First-principles data

Experiment gives Ba1 O2 (I4/mmm) a volume of 16.33 Å³/atom (diffraction).
Task: estimate the MACE-MPA-0 (machine-learned potential) result for Ba1 O2 (Immm).
Answer: atomic volume 18.7 Å3/atom